Simulation summary

MgCdSn2O6 (space group No. 146), biaxial ε_∥ = +2%, (0001) plane by HSE06@PBE => theoretical min. direct gap 3.212 eV
NaLiTa2O6 (space group No. 65) by r²SCAN => theoretical min. direct gap 3.296 eV
SrCaHf2O6 (space group No. 121), biaxial ε_∥ = -3.6%, (001) plane by LDA => theoretical min. direct gap 4.071 eV
HfZrS4 (space group Pmmn) by LDA => theoretical min. direct gap 0.585 eV
ordered Zr0.5Ti0.5O2 (space group No. 119), biaxial ε_∥ = +4.5%, (001) plane by GW (G0W0@PBE) => theoretical min. direct gap 3.768 eV; vs expt.: unstrained Zr0.5Ti0.5O2 (alloy, Pbcn): band gap 3.65 eV (diffuse reflectance at room temperature)
ScYAl4N6 (space group No. 8) by rev-vdW-DF2 => theoretical min. direct gap 2.803 eV
TaSbO5 (space group No. 63) by mBJ => theoretical min. direct gap 2.690 eV
ordered GaP0.5As0.5 (space group No. 8), uniaxially strained by +0.8% along [001] by PBEsol+D3(BJ)+SOC => theoretical min. direct gap 0.856 eV; vs expt.: GaP0.5As0.5 (alloy, F-43m): smallest direct gap 2.04 eV (polycrystal, 1e+17 carriers per cm³, 300 K, electroreflectance)
GeC3O8 (space group No. 5), biaxial ε_∥ = +4.5%, (001) plane by HSE06@PBE => theoretical min. direct gap 6.428 eV
HgMg3S2Se2 (space group No. 156) by GGA-PBEsol => theoretical min. direct gap 1.072 eV
ordered Ge0.5Si0.5O2 (space group No. 65), uniaxially strained by +1% along [010] by HSE => theoretical min. direct gap 4.581 eV
rutile magnesium difluoride (space group No. 136), biaxial ε_∥ = -0.5%, (001) plane by LDA => theoretical min. direct gap 6.770 eV; vs expt.: unstrained MgF2 (P42/mnm): band gap 12.4 eV (reflectance)